First-principles data

Compound; Symmetry; experiment; Method; Result
Ca2Pd3AuSn4; P-4m2; -; r²SCAN; "wavelength of the dip in reflectivity 400 nm; R at the reflectance dip 33 %"
RuPt7; Fm-3m; -; r²SCAN; "unscreened free-carrier plasma energy ħω_p 4.85 eV; −ε_1/ε_2 at 633 nm 1.1; solar absorptance α_s (opaque) 19 %; fraction of daylight transmitted by a 10-nm-thick film 15 %; mean interband ε″ (800–2500 nm) 101"
CaYCuGa; F-43m; -; r²SCAN; atomic volume 22 A^3/atom
La2Zn15Ga2; R-3m; -; r²SCAN; "mean La Bader volume 22.1 Å^3; mean Zn Bader volume 15.6 Å^3; mean Ga Bader volume 17.6 Å^3"
Li2AgBi3Se6; C2/m; -; r2SCAN with spin–orbit coupling; "SOC-induced valence-band spin splitting 0.00 meV; linear spin-splitting coefficient for holes 0.00 eV Å; spin-orbit-induced spin splitting in the conduction band 0.00 meV; spin-splitting coefficient α_CB 0.00 eV Å"
Li3Sc2VO6; P-1; -; HSE06; computed minimum direct band gap 3.00 eV
GdCoGe; Pnma; -; r²SCAN; "V_zz(Gd) -8.32 ×10²¹ V/m²; electric field gradient asymmetry η at the gadolinium nucleus 0.80; absolute value of the nuclear quadrupole coupling constant of gadolinium 255 MHz; highest ν_NQR(Gd) 141 MHz; V_zz(Co) -4.92 ×10²¹ V/m²; electric field gradient asymmetry η at the cobalt nucleus 0.79"
Y2Co4InGe3; P-4m2; -; r²SCAN; "Drude plasma frequency 2.04 eV; rms band velocity at the Fermi level 2.19 ×10⁵ m/s; product of resistivity and mean free path 28.0 ×10⁻¹⁶ Ω m²; minimum plasma frequency 1.49 eV; largest principal plasma frequency 2.27 eV; ρ × λ (best axis) 23.3 ×10⁻¹⁶ Ω m²"
ordered YSe0.5S0.5; R3m; -; r²SCAN; g(E_F) 0.12 per eV per atom
ordered Ba0.5Sr0.5Au2; Immm; -; r²SCAN; electronic density of states N(E_F) with SO coupling 0.30 per eV per atom
Ti3VGa2; Cmmm; -; r²SCAN; "occupation n_3d per Ti atom 2.9; centroid of the occupied Ti 3d PDOS (E_F = 0) -1.51 eV; occupation n_3d per V atom 3.9; centroid of the occupied V 3d PDOS (E_F = 0) -1.40 eV; occupation n_4s per Ga atom 1.2; centroid of the occupied Ga 4s PDOS (E_F = 0) -6.87 eV"
Cs2TlLaO4; I-4; -; r2SCAN+rVV10 shifted to the HSE06 gap; "long-wavelength index of refraction 1.90; electronic dielectric constant 3.60; n at 589 nm 1.95; optical birefringence (λ → ∞) 0.087; birefringence at a wavelength of 589 nm 0.094; constringence 22"
NiRh2Ir; Pmmm; -; r²SCAN; atomic volume 13 A^3/atom
TaNb2W2; Cmcm; -; r²SCAN; atomic volume 17 A^3/atom
NiMnSe2; P-3m1; -; r²SCAN; "shear modulus of elasticity 38.1 GPa; elastic modulus 98.8 GPa; Poisson's ratio 0.30; volumetric mass density 6.33 g/cc; bulk modulus 81.4 GPa; elastic anisotropy (universal index) 0.03"
Zn2GeAs4; Pnma; -; r2SCAN shifted to the HSE06 gap; "index of refraction for a-polarized light (589 nm) 4.49; index of refraction along b at a wavelength of 589 nm 3.89; n (E ∥ c, λ = 589 nm) 4.35"
La3Rh4Ga4; I-43m; -; r²SCAN; atomic volume 21 A^3/atom
KPb2BiCl8; P2/m; -; r2SCAN+rVV10; "Bi–Cl nearest-neighbor distance 2.71 Å; Pb–Cl nearest-neighbor distance 2.80 Å; K–Cl nearest-neighbor distance 3.02 Å"
Tm2Te4SO14; P-1; -; r²SCAN; "occupation n_3p per S atom 1.2; DOS-weighted average of E − E_VBM over occupied S 3p states -6.30 eV; occupation n_2p per O atom 5.0; DOS-weighted average of E − E_VBM over occupied O 2p states -2.64 eV"
Mg2TiRh3; Cmmm; -; r²SCAN; "Ti–Rh nearest-neighbor distance 2.61 Å; Mg–Rh nearest-neighbor distance 2.65 Å"
Na4CeAc3S8; R-3m; -; r2SCAN+rVV10; magnetic moment 0.1 μB per atom
Y8Mg2In; C2/m; -; r²SCAN; "Y–Mg nearest-neighbor distance 3.20 Å; Y–In nearest-neighbor distance 3.24 Å"
C14H6Dy2K2O18; P-1; -; r2SCAN+rVV10 shifted to the HSE06 gap; "long-wavelength index of refraction 1.70; electronic dielectric constant 2.90; n at 589 nm 1.73; optical birefringence (λ → ∞) 0.196; birefringence at a wavelength of 589 nm 0.215; constringence 32"
Ba3Sr3Ca8; C2/m; -; r²SCAN; "second-order elastic constant C11 16.3 GPa; second-order elastic constant C12 11.9 GPa; second-order elastic constant C13 9.8 GPa; second-order elastic constant C22 20.8 GPa; second-order elastic constant C23 9.7 GPa; second-order elastic constant C33 19.9 GPa"
Rb2MgVF6; Fm-3m; -; r2SCAN+U; "effective density of states at the valence band edge at room temperature 3.5e+21 cm^-3; E(VB) − E(VB−1) in the spin channel of the valence-band maximum 0.00 eV"
LaNi4Al; P-6m2; LaNi4Al (P6/mmm): formation enthalpy = -246.8 kJ/mol (298 K); r²SCAN; formation energy per atom -0.4 eV per atom
MgGe2O5; P-1; -; r²SCAN; "second-order elastic constant C44 100 GPa; second-order elastic constant C55 92.0 GPa; second-order elastic constant C66 88.2 GPa; second-order elastic constant C14 12.5 GPa; second-order elastic constant C15 33.2 GPa; second-order elastic constant C16 -41.9 GPa"
MgPd2Sn; P4/mmm; -; r²SCAN; "R(450 nm) 37 %; R(550 nm) 55 %; R(633 nm) 70 %; R(650 nm) 72 %"
BaZrSe2S; P4/mmm; -; r2SCAN+rVV10; atomic volume 28 A^3/atom
Ba3GaAs; C2/m; -; r2SCAN+rVV10; "Drude plasma frequency 0.94 eV; rms band velocity at the Fermi level 2.61 ×10⁵ m/s; product of resistivity and mean free path 151 ×10⁻¹⁶ Ω m²; minimum plasma frequency 0.61 eV; largest principal plasma frequency 1.11 eV; ρ × λ (best axis) 110 ×10⁻¹⁶ Ω m²"
tungsten disulfide; P-6m2; "WS2 (P-6m2): optical gap = 2.0 eV (film, 1 layer, photoluminescence); WS2 (P63/mmc): smallest direct gap = 1.97 eV (spectroscopic ellipsometry)"; HSE06; "computed minimum direct band gap 2.31 eV; computed fundamental gap including spin–orbit effects 1.80 eV; computed minimum direct band gap with spin-orbit coupling 2.01 eV"
Nb2WMo8; C2/m; -; r²SCAN; "occupation n_4d per Nb atom 4.2; centroid of the occupied Nb 4d PDOS (E_F = 0) -2.38 eV; occupation n_5d per W atom 4.8; centroid of the occupied W 5d PDOS (E_F = 0) -2.97 eV; occupation n_4d per Mo atom 5.2; centroid of the occupied Mo 4d PDOS (E_F = 0) -2.73 eV"